Computed values

With DFT-HSE06, we obtain for rhombohedral Cs2Cd(SeO3)2 (No. 166) an electronic permittivity of 2.98, a lowest optical vibration at Γ of 59 cm⁻¹ and a highest vibration at Γ, with the longitudinal shift of 832 cm⁻¹.

Calculations on monoclinic BiSbO4 (No. 13) with DFT-r2SCAN yield a bulk modulus of 131 GPa.

With DFT-r2SCAN, we obtain for hexagonal Y2BiIn3O9 (No. 185) a volume of 14.3 Å³/atom.

With DFT-r2SCAN, we obtain for δ-AlO(OH) (No. 31) a static permittivity of 9.3.

With isotropic Eliashberg theory in r2SCAN, we obtain for orthorhombic LiN (No. 71) a superconducting temperature by isotropic Eliashberg theory of 0.0 K.

With derived from HSE06 and from r2SCAN's bands fitted to HSE06's (with spin-orbit coupling), we obtain for tetragonal AuBI4 (No. 112) (temperature: 300, bands: hse06, carriers: holes, doping: 19) a calculated band gap with spin-orbit coupling of 2.80 eV.

With DFT-HSE06, we obtain for cubic CsSnCl3 (No. 221) a calculated least direct gap of 1.14 eV. Experiment gives CsSnCl3 (Pm-3m) a band gap of 2.83 eV (cubic perovskite, powder, 300 K, UV-visible diffuse reflectance).

Calculations on triclinic Ca3Ru(CN)4 (No. 2) with r2SCAN+rVV10 yield a volume of 14.9 Å³/atom.

With DFT-HSE06, we obtain for orthorhombic Pb(HCO2)2 (No. 44) a calculated least direct gap of 5.33 eV.

Calculations on tetragonal LiAlGe (No. 129) (wavelength: 250, thickness: 10) with DFT-PBEsol yield a least plasma energy over polarisations of 1.24 eV, a ratio of the second-greatest to the greatest of the three principal plasma energies of 1, a reflectance at 250 nm of 76 %, a plasmonic quality −ε1/ε2 at 250 nm of 1.70, a lightness L* of 78 and a redness a* of -1.

With DFT-r2SCAN, we obtain for Na6Pd2As (P-62m) an energy of formation of -0.15 eV/atom.

With a relaxation time of 10 fs in PBEsol, we obtain for rhombohedral Cs3Ag3As2 (No. 166) (temperature: 600, doping: 19) a peak power factor with electrons at 600 K for 10 fs of 43.2 μW/(cm K²) and a peak power factor with holes at 600 K for 10 fs of 28.8 μW/(cm K²).

Calculations on tetragonal Pd2Be (No. 139) with DFT-r2SCAN yield an energy of formation of -0.50 eV/atom.

Calculations on CaAl2Si2-type BaMg2As2 (temperature: 300, bands: hse06, carriers: electrons, doping: 19) with r2SCAN's bands fitted to HSE06's (with spin-orbit coupling) yield a band gap of the bands used, in HSE06 with spin-orbit coupling of 1.57 eV.

Calculations on orthorhombic KTaB2O6 (No. 33) with r2SCAN+rVV10 yield a lowest optical vibration of 23 cm⁻¹, a highest vibration at Γ, with the longitudinal shift of 1545 cm⁻¹, a total width of the hyperbolic ranges of 781 cm⁻¹ and a lowest polar vibration of 61 cm⁻¹.

With DFT-r2SCAN, we obtain for cubic Li2PdSb (No. 216) a density of 6.29 g/cm³, an energy above competing phases of -18 meV/atom, a cohesive energy of 3.14 eV/atom and a states at Fermi level of 0.31 per eV per atom.